DFT results

Al3 As1 In1 Sb3 (space group R3m) was studied in DFT-PBEsol, where its V/N equals 28.8 Å³/atom. Pb1 Pd2 Y2 (space group P4/mbm) was studied in DFT-r2SCAN, where its V/N equals 22.5 Å³/atom. When it is measured, the volume is 21.95 Å³/atom (diffraction). Pt1 S8 Sn1 Zr2 (space group C2/m) was studied in GFN1-xTB (tight binding) (remark: doubtful: it relaxed to a cell whose proportions differ from the given one's by over 8%), where its V/N equals 19.0 Å³/atom. Ge1 Mg2 O6 Si1 (space group Cm) was studied in MACE-MPA-0 (machine-learned potential), where its V/N equals 10.0 Å³/atom. C2 K2 Pt1 (space group P-3m1) was studied in MACE-MPA-0 (machine-learned potential), where its V/N equals 24.4 Å³/atom. CaSn (space group Cmcm) was studied in DFT (LDA), where its V/N equals 28.1 Å³/atom. Within DFT-PBE, S3 Se2 Zn5 (space group Cm) is found to have a V/N of 21.5 Å³/atom. Mo1 Si6 W2 (space group C2/m) was studied in PET-MAD-S 1.6 (machine-learned potential), where its V/N equals 13.3 Å³/atom. Ag4 Ta1 W3 (space group Im-3m) was studied in EAM (force field), where its V/N equals 16.8 Å³/atom. Cd4 Hg1 Mg1 Se6 (space group Cm) was studied in DFT-r2SCAN, where its V/N equals 28.6 Å³/atom. BaSrO2 (space group P4/mmm) was studied in DFT-PBEsol, where its V/N equals 19.2 Å³/atom. Within PET-OMAD-S (machine-learned potential), Au3 Zn1 (space group P-6m2) is found to have a V/N of 16.3 Å³/atom. In the lab, Au3 Zn1 (Cmce) shows a volume of 16.26 Å³/atom (diffraction). Within PET-MAD-S 1.6 (machine-learned potential), Al3 Ga1 In1 Sb5 (space group Cm) is found to have a V/N of 30.4 Å³/atom. Ge2 Hf1 O8 Zr1 (space group Pm) was studied in DFT-PBEsol (remark: doubtful), where its V/N equals 17.9 Å³/atom. Mo1 S2 Se2 W1 (space group Cm) was studied in r2SCAN+D3(BJ), where its V/N equals 19.1 Å³/atom. wurtzite InP (space group P63mc) was studied in Vashishta (force field), where its V/N equals 25.8 Å³/atom. Experiment gives InP (F-43m) a volume of 25.27 Å³/atom (diffraction).